rhombohedral MoH₃F₃ in No. 160, at 8 GPa; r²SCAN+rVV10; computed E_g 3.06 eV
tetragonal YCd₂Al₂ in No. 139; PBEsol+SOC; E_form -0.22 eV/atom
rhombohedral HfTi₂Cr₂N₅ in No. 160, +2.4% biaxial strain in the (0001) plane, other dimensions held; DFT-HSE06; computed E_g 0.00 eV
Ge3SSe3Te2 in P3m1; HSE06+D3(BJ); near-Fermi-level density of states (DOS, window half-width ≈ 0.2 eV) 0.336 states/eV per atom
EuGe2-type barium silicide, -1.6% uniaxial strain along [11-20]; DFT-PBEsol; atomic volume 24.5 Å³ per atom [experiment: unstrained BaSi2 (P-3m1): volume 25.20 Å³/atom (diffraction)]
cubic VCo in No. 221, +3% uniaxial strain along [111], other dimensions held; DFT-HSE06; total magnetic moment per atom 1.01 μB/atom
FeCo2Ga in Fm-3m; DFT-r2SCAN; total magnetic moment per atom 1.29 μB/atom [experiment: saturation moment per atom 1.3 μB (low temperature compared to Tc, SQUID magnetometry)]
tetragonal Na₃GaI₄ in No. 139, +3% uniaxial strain along [110]; AM05; strain energy per atom 1.704 meV atom⁻¹; uniaxial stress (tension positive) 0.522 GPa